Calculated properties

crystal; space group; case; functional; remark; result; experiment
orthorhombic Fe7C3; Pnma, No. 62; -; RPBE; -; local spin moment on Fe 1.96 μB; -
ErFeO3; Pnma; -; PBE+U; 4f moments left out; local spin moment on Fe 3.83 μB; ordered moment = 4.6 μB (orthorhombic perovskite, for Fe, neutron diffraction)
monoclinic FePS3; C2/m, No. 12; -; AM05; it relaxed far from the starting structure; local spin moment on Fe 3.19 μB; ordered moment = 4.52 μB (monoclinic layered, single crystal, for Fe, 2 K, single-crystal neutron diffraction)
R-phase BiFeO3; -; -; revPBE+D3; -; local spin moment on Fe 3.49 μB; ordered moment = 3.7 μB (perovskite, for Fe, neutron diffraction)
Fe3Al2Si3O12 garnet; -; -; r2SCAN+rVV10; -; local spin moment on Fe 3.53 μB; -
inverse Heusler Fe2CoSi; -; -; revPBE+D3; -; "local spin moment on Fe 2.62 μB; local spin moment on Co 1.07 μB"; -
cubic FeS2; -; -; revTPSS; -; local spin moment on Fe 0.00 μB; -
spinel ZnFe2O4; Fd-3m; on the r2SCAN+U structure; PBEsol with its own U and V; -; local spin moment on Fe 3.95 μB; ordered moment = 4 μB (for Fe, 4.2 K)